{"formula": "Zr2AlB6", "sg": "R-3m, No. 166", "xc": "DFT-HSE06", "calculated band gap Eg [eV]": 0.00}
{"formula": "AuSn2Sb", "sg": "R-3m, No. 166", "xc": "DFT-HSE06", "calculated band gap Eg [eV]": 0.00}
{"formula": "NiAlGe", "sg": "F-43m", "xc": "HISS", "calculated band gap Eg [eV]": 0.00}
{"formula": "silicon monophosphide (SiP)", "sg": "P-3m1, No. 164", "case": "(0001) in-plane biaxial strain of -0.5%", "xc": "r²SCAN50", "calculated band gap Eg [eV]": 3.08, "expt.": "unstrained SiP (Cmc21): band gap = 1.71 eV"}
{"formula": "La2OTe2", "sg": "Ibam", "xc": "DFT-PBEsol", "remark": "doubtful: the gap is so narrow that the bands may be crossed or inverted", "calculated band gap Eg [eV]": 0.11}
{"formula": "Sr2AgCuO4", "sg": "C2/m, No. 12", "xc": "WC", "calculated band gap Eg [eV]": 0.56}
{"formula": "Si6SnC2Ge3", "sg": "Fmm2, No. 42", "xc": "DFT-HSE06", "calculated band gap Eg [eV]": 0.68}
{"formula": "BaBi2Al2O7", "sg": "R32", "case": "+1.5% biaxial strain in the (0001) plane", "xc": "DD-PBE0", "calculated band gap Eg [eV]": 5.79}